Calculated properties

SnWSe₅ (I4mm, no. 107) by r2SCAN meta-GGA => density of states within about 0.2 eV of the Fermi level 0.389 states/eV per atom
MnPtAl₄ (I4/mmm, no. 139) by GGA-PBE => density of states within about 0.2 eV of the Fermi level 0.394 states/eV per atom
AgAl (P6̄m2, no. 187) by GGA-PBE => volume 16.9 Å³ per atom [lab value: AgAl (R-3m): volume = 17.18 Å³/atom (diffraction)]
Ga₅AlAs₃Sb₃ (R3, no. 146) by PET-OMat-S (machine-learned potential) => shear modulus (Hill average) 29.77 GPa, Young's modulus (Hill average) 74.28 GPa, elastic constant C11 91.05 GPa, elastic constant C12 32.85 GPa, elastic constant C13 20.35 GPa, elastic constant C33 112.6 GPa
Cs₂CdSnBr₅Cl (Amm2, no. 38) by GGA-PBEsol => volume 34.9 Å³ per atom
InBSb2 (P-4m2), +2% biaxial strain in the (001) plane by r2SCAN meta-GGA => volume 26.6 Å³ per atom
fluorite-type CoSi₂ (Fm3̄m, no. 225) by GGA-PBEsol => lowest optical phonon at the zone centre (negative if imaginary) 340.7 cm⁻¹
CsMn₂B₂ (I4/mmm, no. 139) by GGA-PBE => volume 19.7 Å³ per atom
simple cubic Ge by PBE+D3(BJ) => density of states at the Fermi level 0.477 states/eV per atom, shear modulus (Hill average) 24.37 GPa, Young's modulus (Hill average) 66.11 GPa, elastic constant C11 177.5 GPa, elastic constant C12 26.44 GPa, elastic constant C44 8.62 GPa [lab value: Ge (Fd-3m): shear modulus = 55.7 GPa (isotropic average), Young's modulus = 130 GPa]
BaSrHfZrO6 (Pmmm), +1.5% shear strain between [001] and [010] by MACE-MPA-0 (machine-learned potential) (remark: doubtful: the cells may differ in a second way, such as a distortion that only some of them made, so their differences needn't come from the stated change) => energy relative to the unstrained cell -2.129 meV/atom, shear stress 0.891 GPa
CuPt-ordered InAlP2 (R3m), +2.25% uniaxial strain along [11-20] by GGA-PBE => computed band gap 1.29 eV [lab value: Al0.5In0.5P (alloy, F-43m): smallest direct gap = 2.61 eV (film, 6e+17 carriers per cm³, p-type cladding layer in laser structure, photoreflectance)]
WSeO₆ (P4mm, no. 99) by MACE-MPA-0 (machine-learned potential) (remark: without LO-TO splitting) => top optical phonon 905 cm⁻¹